{"formula": "tetragonal Mn2La2O3S2", "sg": "#139", "xc": "PBEsol+SOC", "largest atomic spin magnetic moment [μ_B]": 4.137, "maximum on-site orbital magnetic moment (absolute value) [μ_B]": 0.001}
{"formula": "hexagonal MnCd2S3", "sg": "#186", "case": "(11-20) in-plane biaxial strain of +3%, no out-of-plane cell relaxation", "xc": "PBEsol", "remark": "not the ground state", "largest atomic spin magnetic moment [μ_B]": 4.316, "E(ε) − E(0) [meV atom⁻¹]": 17.21, "average in-plane stress (tensile positive) [GPa]": 3.699}
{"formula": "rhombohedral OsCsF6", "sg": "#148", "case": "-3% [1-100] uniaxial strain", "xc": "PBEsol", "largest atomic spin magnetic moment [μ_B]": 1.587}
{"formula": "ilmenite-type MnNaCl3", "case": "+3% isotropic strain within the (11-20) plane", "xc": "HSE06", "largest atomic spin magnetic moment [μ_B]": 4.628, "E(ε) − E(0) [meV atom⁻¹]": 5.617, "average in-plane stress (tensile positive) [GPa]": 1.212}
{"formula": "rhombohedral SnNiF6", "sg": "#148", "case": "-1% [0001] uniaxial strain", "xc": "DD-r²SCANH", "largest atomic spin magnetic moment [μ_B]": 1.860}
{"formula": "rhombohedral OsYH6", "sg": "#166", "xc": "PBEsol", "remark": "doubtful: the result may have an error that comes from the set-up or the analysis", "largest atomic spin magnetic moment [μ_B]": 0.289}
{"formula": "monoclinic V2MgTe4", "sg": "#12", "xc": "HSE06", "largest atomic spin magnetic moment [μ_B]": 2.253}
{"formula": "monoclinic CoSrS2O8", "sg": "#12", "case": "at the lattice parameters of BaCoS2O8", "xc": "r2SCAN", "largest atomic spin magnetic moment [μ_B]": 2.654}
{"formula": "NiWO4", "sg": "P2/c", "case": "+2% biaxial strain in the (001) plane", "xc": "r²SCAN+rVV10", "remark": "not the ground state", "largest atomic spin magnetic moment [μ_B]": 1.683, "E(ε) − E(0) [meV atom⁻¹]": 7.641, "average in-plane stress (tensile positive) [GPa]": 5.663, "lab value": "unstrained NiWO4 (P2/c): ordered moment = 2.25 μB (single crystal, for Ni, single-crystal neutron diffraction)"}
{"formula": "monoclinic InCrAg2O4", "sg": "#12", "xc": "r2SCAN", "remark": "not the ground state", "largest atomic spin magnetic moment [μ_B]": 2.628}
{"formula": "tetragonal CuEuSF", "sg": "#129", "xc": "r2SCAN", "largest atomic spin magnetic moment [μ_B]": 6.800}
{"formula": "monoclinic VNbGaCrO8", "sg": "#8", "xc": "PBEsol+SOC", "largest atomic spin magnetic moment [μ_B]": 2.725, "maximum on-site orbital magnetic moment (absolute value) [μ_B]": 0.038}
{"formula": "monoclinic Ti2Si2O7", "sg": "#12", "xc": "r2SCAN", "remark": "doubtful: it relaxed to a cell whose proportions differ from the given one's by over 8%", "largest atomic spin magnetic moment [μ_B]": 0.802}
{"formula": "cubic MnVSi2", "sg": "#216", "xc": "PBEsol", "largest atomic spin magnetic moment [μ_B]": 0.870}
{"formula": "tetragonal Mn2GeS4", "sg": "#121", "case": "at the lattice parameters of Mn2GeSe4", "xc": "TASK", "largest atomic spin magnetic moment [μ_B]": 4.349, "lab value": "unstrained Mn2GeS4 (orthorhombic, Pnma): ordered moment = 4.7 μB (for Mn, 4.2 K)"}
{"formula": "pyrochlore V2Lu2O7", "case": "+1.2% [110] uniaxial strain", "xc": "HSE06", "largest atomic spin magnetic moment [μ_B]": 0.880, "E(ε) − E(0) [meV atom⁻¹]": 1.218, "uniaxial tensile stress (negative in compression) [GPa]": 2.944, "lab value": "unstrained V2Lu2O7 (Fd-3m): ordered moment = 0.97 μB (powder, for V, 5 K, SQUID saturation moment per V)"}
{"formula": "orthorhombic CrCaOSe", "sg": "#31", "xc": "HISS", "largest atomic spin magnetic moment [μ_B]": 3.099}
{"formula": "monoclinic HgMnCl2", "sg": "#12", "case": "+0.8% isotropic strain within the (010) plane", "xc": "SOGGA11-X", "largest atomic spin magnetic moment [μ_B]": 4.575}
{"formula": "trigonal CuAgF6", "sg": "#149", "xc": "AM05+U", "remark": "doubtful: the cell isn't fully relaxed", "largest atomic spin magnetic moment [μ_B]": 0.914}
{"formula": "trigonal PbCoRuO6", "sg": "#149", "xc": "HSE06", "largest atomic spin magnetic moment [μ_B]": 1.774}
{"formula": "Cs2MoF5", "sg": "P4/mmm", "case": "-0.75% biaxial strain in the (001) plane", "xc": "HLE17", "remark": "not the ground state", "largest atomic spin magnetic moment [μ_B]": 2.662}
{"formula": "orthorhombic VNa2I3F", "sg": "#71", "xc": "HSE06", "largest atomic spin magnetic moment [μ_B]": 2.386}
{"formula": "Fr2CsCuF6", "sg": "Fm-3m", "xc": "PBEsol", "largest atomic spin magnetic moment [μ_B]": 1.111, "νH": 0.358, "aggregate compressional wave velocity VP [km s⁻¹]": 2.837, "isotropic aggregate VS [km s⁻¹]": 1.333, "Debye temperature from elastic constants [K]": 163.3}
{"formula": "cubic NbFeSr2O6", "sg": "#225", "xc": "r²SCAN+SOC", "remark": "not the ground state", "largest atomic spin magnetic moment [μ_B]": 4.131, "maximum on-site orbital magnetic moment (absolute value) [μ_B]": 0.012}
{"formula": "orthorhombic MnCd4Se2Te3", "sg": "#44", "xc": "r2SCAN", "remark": "not the ground state", "largest atomic spin magnetic moment [μ_B]": 4.553}
{"formula": "tetragonal AuCrSc2C", "sg": "#123", "case": "at a pressure of 4 GPa", "xc": "r²SCAN+SOC", "remark": "doubtful: differences from other cells or methods may come from unequal k-meshes, smearings or other settings", "largest atomic spin magnetic moment [μ_B]": 2.770}
{"formula": "cubic ZnCo", "sg": "#221", "xc": "AM05", "remark": "doubtful", "largest atomic spin magnetic moment [μ_B]": 0.643}
{"formula": "Sc3VO4Cl4", "sg": "Fmm2", "xc": "rVV10", "largest atomic spin magnetic moment [μ_B]": 1.584}
{"formula": "tetragonal FeLuNO", "sg": "#123", "xc": "M06-SX", "largest atomic spin magnetic moment [μ_B]": 3.665}
{"formula": "tetragonal RuCaO4", "sg": "#88", "case": "(001) in-plane biaxial strain of +1%, no out-of-plane cell relaxation", "xc": "optB88-vdW", "largest atomic spin magnetic moment [μ_B]": 0.965}
{"formula": "CoBi2O6", "sg": "P-31m", "case": "+1.6% uniaxial strain along [0001]", "xc": "HSE06", "largest atomic spin magnetic moment [μ_B]": 2.761}
{"formula": "CaReF6", "sg": "R-3", "case": "+2% biaxial strain in the (11-20) plane, other dimensions held", "xc": "PBEsol", "largest atomic spin magnetic moment [μ_B]": 1.709, "E(ε) − E(0) [meV atom⁻¹]": 2.842, "average in-plane stress (tensile positive) [GPa]": 1.690}